tetragonal BaCaHf₂O₆ (No. 123), on the lattice of BaSrHf2O6 / r²SCAN / computed band gap: 4.21 eV
rhombohedral K₂Fe₃PdO₆ (No. 166) / r²SCAN / largest spin moment on one atom: 3.640 μB
tetragonal AgIn₂Ge₂ (No. 141) / PET-OMAD-S (machine-learned potential) / formation energy: 0.16 eV/atom
hexagonal TiS (No. 187), +2% uniaxial strain along [0001], other dimensions held / PBEsol / mean Fermi velocity: 2.337 10⁵ m/s / energy relative to the unstrained cell: 5.710 meV/atom / uniaxial stress, positive in tension: 6.634 GPa
brannerite-type ZnV2O6 (C2/m) / r²SCAN / shortest distance from Zn to its first shell of neighbours: 1.968 Å / longest distance from Zn to its first shell of neighbours: 2.211 Å
YGa2N3 (P3m1) / r²SCAN / computed smallest direct gap: 1.790 eV
trigonal Ti₂Te₃ (No. 163) / LDA / density of states within about 0.4 eV of the Fermi level: 0.833 states/eV per atom
beta-AgI (No. 186) / MACE-MPA-0+D3(BJ) (machine-learned potential) / formation energy: -0.42 eV/atom [experimental value: formation enthalpy = -62 kJ/mol (at 298 K, from a thermochemical table)]
rhombohedral VGe₂As (No. 160) / r2SCAN+rVV10 / density of states within about 0.2 eV of the Fermi level: 0.575 states/eV per atom / mean Fermi velocity: 2.975 10⁵ m/s
monoclinic Ta₂NbPO₁₀ (No. 6) / PBE / volume: 13.3 Å³/atom
trigonal NbSi₅C₆ (No. 156) / r²SCAN (remark: doubtful: it includes the strain energy of another functional's geometry) / formation energy: -0.19 eV/atom
rhombohedral ZrNb₅N₆ (No. 155), at 1.5 GPa / PBE / volume: 11.0 Å³/atom
CuPt-ordered In₀.₅Ga₀.₅As (No. 160) / PBEsol / bulk modulus: 60 GPa
tetragonal ordered Ga₀.₈Al₀.₂Sb (No. 119) / LDA / hole mass (harmonic mean over directions): 0.059 m_e / shear modulus (Hill average): 34.09 GPa / Young's modulus (Hill average): 85.03 GPa / elastic constant C11: 107.2 GPa / elastic constant C12: 20.82 GPa
theta-Ni₂Si (No. 194) / LAK / volume: 11.0 Å³/atom [experimental value: volume = 10.22 Å³/atom (diffraction)]
monoclinic Ta₃VO₁₀ (No. 6), at 20 GPa / r²SCAN (remark: doubtful) / electron effective mass: 1.97 m_e